Computed values

r2SCAN, at 300 K with vibrations run on Ga2SiO5 (Pnnm) finished: equilibrium volume at room temperature (r2SCAN + phonons) = 11.77 Å3/atom
r2SCAN, at 300 K with vibrations run on RuSi4P4 (P1, no. 1) finished: equilibrium volume at room temperature (r2SCAN + phonons) = 16.94 Å3/atom
r2SCAN+rVV10, at 300 K with vibrations run on Ba2Bi2O2Te3 (C2/m) finished: equilibrium volume at room temperature (r2SCAN + phonons) = 30.41 Å3/atom
r2SCAN, at 300 K with vibrations run on sibirskite (CaBO2(OH)) finished: equilibrium volume at room temperature (r2SCAN + phonons) = 10.70 Å3/atom; vs lab value: volume 10.61 Å³/atom (diffraction)
r2SCAN+rVV10, at 300 K with vibrations run on Ca2LaRuO6 (Pc, no. 7) finished: equilibrium volume at room temperature (r2SCAN + phonons) = 13.24 Å3/atom